TiTaNb2W4 (C2/m) by BEEF-vdW → ΔEf -0.03 eV per atom
beta-Y2Si2O7, +2% (001) biaxial strain by r²SCAN → average volume per atom 13.3 A^3/atom; vs measured: unstrained Y2Si2O7 (C2/m): volume = 12.91 Å³/atom (100 K, diffraction)
RbLiZnS2 (I-4m2) by PBEsol+D3(BJ) → calculated min. direct gap 2.385 eV
W2RuNi (P4/mmm) by GGA-PBEsol → orientation-averaged ρλ product 8.494 10⁻¹⁶ Ω m², ρλ figure of merit for basal-plane transport 8.181 10⁻¹⁶ Ω m², (ρλ)_c 9.198 10⁻¹⁶ Ω m², Voigt-Reuss-Hill Poisson ratio ν_VRH 0.307
TiWRu2 (Cmcm) by HSE → ΔEf -0.40 eV per atom
Mg2C3 (Pnnm), -3.6% (001) biaxial strain, out-of-plane dimension fixed by r²SCAN → energy relative to the unstrained structure 27.37 meV/atom, ⟨σ∥⟩ (tension positive) -10.37 GPa
SrLa2O4 (Fd-3m) by GGA-PBEsol → average volume per atom 19.2 A^3/atom
FrRbKNaOBr2 (Imm2) by LDA (remark: doubtful) → orientationally averaged effective hole mass (harmonic average) 1.798 m0
CuSc2InN (P4/mmm) by GGA-PBEsol → ΔEf -0.78 eV per atom
Mo2ZrN (Cmmm) by HISS → average volume per atom 14.4 A^3/atom
Sr2SnS3Se (Ama2) by MACE-MPA-0 (machine-learned potential) → ΔEf -1.38 eV per atom
TaRh2B4 (Immm) by SOGGA11 → average volume per atom 9.7 A^3/atom